Computed values

CuAgBa$_{2}$As$_{2}$ (space group P$\bar{6}$m2, hexagonal); MACE-MPA-0 (machine-learned potential); V/N: 27.1 Å³ per atom
SrSeO$_{4}$ (space group I4$_{1}$/a, tetragonal), -1.5% biaxial strain in the (001) plane; vdW-DF-cx; V/N: 13.9 Å³ per atom; vs experiment: unstrained SrSeO4 (P21/c): volume = 14.52 Å³/atom (diffraction)
Sr$_{4}$As$_{2}$O (space group I4mm, tetragonal); PBEsol+D3; V/N: 26.2 Å³ per atom
ZnCuBa$_{2}$ (space group R3m, rhombohedral); optB88-vdW; V/N: 37.0 Å³ per atom